| formula | space group | system | measured | method | remark | ΔEf [eV per atom] |
|---|---|---|---|---|---|---|
| AlBP2 | Amm2 | - | - | PBE+D3(BJ) | - | 0.2 |
| Mn3Ni3Cd2C2 | P4mm | - | - | PET-OMat-S (machine-learned potential) | - | 0.0 |
| Sc5AlN6 | C2/m | - | - | r2SCAN | - | -2.0 |
| Sr2ZrNbO6 | P4/mmm | - | - | r2SCAN | - | -3.3 |
| CdZn3O4 | R3m | - | - | MACE-MPA-0+D3(BJ) (machine-learned potential) | - | -1.4 |
| M'-yttrium tantalate | P2/c | started as P2/c | formation enthalpy = -2067 kJ/mol (M' monoclinic, powder, 298 K, oxide melt solution calorimetry with literature oxide enthalpies) | MACE-MPA-0 (machine-learned potential) | - | -3.4 |
| MoFeGe | P-62m | - | - | r2SCAN | not the ground state; doubtful: it includes the strain energy of another functional's geometry | 0.0 |
| GeSi2N4 | P21/m | - | - | PBEsol | doubtful: it includes the strain energy of another functional's geometry | -0.8 |
| RhPtCo3Al10 | Pm | - | - | PBEsol | - | -0.5 |
| Ti2Si2MoC5 | R3m | - | - | PET-MAD-S 1.6 (machine-learned potential) | - | -0.1 |
| SnSi3O8 | P-4m2 | - | - | PBEsol+D3(BJ) | doubtful: it includes the strain energy of another functional's geometry | -2.3 |
| Pb2ZrTiO6 | Fm-3m | - | - | LAK | doubtful: it includes the strain energy of another functional's geometry | -2.7 |
| Na4RuPtSb4 | C2/m | - | - | PBE | - | -0.3 |
| Pb3SeTe2 | P-6m2 | - | - | PET-OMat-S (machine-learned potential) | - | -0.4 |
| Bi2FeAlS6 | R3 | - | - | BLYP | doubtful: it includes the strain energy of another functional's geometry | -0.4 |
| AuCuCd4Sn4 | C2 | - | - | PBEsol | - | 0.0 |
| BiSb3SeTe5 | R3m | - | - | PBE+D3(BJ) | - | -0.2 |
| Mg3ZnO4 | P2/m | - | - | PBEsol | doubtful: it includes the strain energy of another functional's geometry | -2.5 |
| Cs2AgMnF6 | Fm-3m | - | - | PBEsol | - | -2.3 |
| K2Ti4Cr2O13 | C2/m | - | - | PBE+U | - | -2.9 |
| K2MoCl3Br3 | R3m | - | - | MACE-MPA-0 (machine-learned potential) | - | -1.4 |
| TaAlCo6 | P-6m2 | - | - | LDA | doubtful: it includes the strain energy of another functional's geometry | -0.2 |
| Fe2Ir3B | P4332 | - | - | PBE | - | 0.0 |
| GeSi5N8 | F-43m | - | - | PBEsol | - | -1.0 |
| VZrN2Cl | F222 | - | - | PBEsol | - | -0.9 |
| GaAl3As4 | Cc | - | - | LDA | doubtful: it includes the strain energy of another functional's geometry | -0.4 |
| potassium lutetium sulfide | R-3m | - | - | PET-MAD-S 1.6 (machine-learned potential) | - | -2.2 |
| GeSiS2Se2 | C2 | - | - | LDA | - | -0.4 |
| HfNb3O8 | Pmmm | - | - | optB88-vdW | doubtful: it includes the strain energy of another functional's geometry | -3.1 |
| Hf3ZrO8 | Amm2 | - | - | r2SCAN | - | -3.9 |
| TaTi3Si4 | Pm | - | - | WC | doubtful: it includes the strain energy of another functional's geometry | -0.7 |
| Li2ScNbRh4 | R-3m | - | - | PET-OMat-S (machine-learned potential) | - | -0.5 |